Simulation summary

HfNbBN (R3m)
functional: DFT-r2SCAN
ρ(300 K): 30.6 μΩ cm

ZrNbAlC (P-6m2)
functional: DFT-r2SCAN
ρ(300 K): 39.8 μΩ cm

TaWNb₂C₄ (Pmm2), on the lattice of TaWMo2C4
functional: DFT-r2SCAN
ρ(300 K): 50.2 μΩ cm

SrAl₂SiSn (P3m1)
functional: DFT-PBEsol
ρ(300 K): 64.4 μΩ cm

CdZr (P4/nmm)
functional: DFT-PBEsol
ρ(300 K): 24.6 μΩ cm

PdTe₂ (Pnnm)
functional: DFT-PBEsol
ρ(300 K): 47.8 μΩ cm
measured: PdTe2 (P-3m1): resistivity = 23 μΩ cm (single crystal, 295 K, electrical transport)

YNb₂B₆ (P6/mmm)
functional: DFT-r2SCAN
ρ(300 K): 11.4 μΩ cm

Mg₆SnAl (P4/mmm)
functional: DFT-r2SCAN
ρ(300 K): 7.8 μΩ cm